Simulation summary

Crystal, Space group, System, Theory, Volume [Å³/atom], observed
cubic BiScRa2O6, No. 225, -, DFT-r2SCAN, 15.2, -
monoclinic InSc3Sr2O8, No. 8, +0.75% biaxial strain in the (100) plane, r2SCAN+SOC, 12.9, -
NiPtPb2, P-3m1, -, r2SCAN-L, 21.0, -
Ag2HgGeSe2Te2, Fmm2, +1.5% uniaxial strain along [100], DFT (LDA), 28.0, -
trigonal ZrKCsF6, No. 149, -1.5% biaxial strain in the (10-10) plane, DFT-r2SCAN, 22.8, -
orthorhombic AgMgCsS2, No. 67, -1.5% biaxial strain in the (010) plane, AM05, 26.7, -
trigonal BaGe2, No. 164, -, DFT-r2SCAN, 27.9, BaGe2 (I41/amd): volume 27.93 Å³/atom (diffraction)
TiRu2P2, I4/mmm, -, TM, 14.0, -
GaAlTeS, P3m1, -, HSE06+D3(BJ), 24.8, -
monoclinic ScCd2NaSe3S, No. 8, -, DFT-r2SCAN, 28.5, -
cubic ordered Ge0.125Si0.875, No. 215, -1.2% uniaxial strain along [111], DFT-r2SCAN, 20.2, -
tetragonal AgMgRbTe2, No. 119, -1% uniaxial strain along [001], mBEEF, 32.5, -
MoRu2Ni, P-6m2, at 4.5 GPa, DFT-PBEsol, 13.0, -
orthorhombic Rh3V2, No. 71, -, DFT-PBEsol, 13.3, -
SiGe2, Cm, -, DFT-HSE06, 21.9, -
orthorhombic PdCaO3, No. 63, -, PET-OMAD-S (machine-learned potential), 11.1, -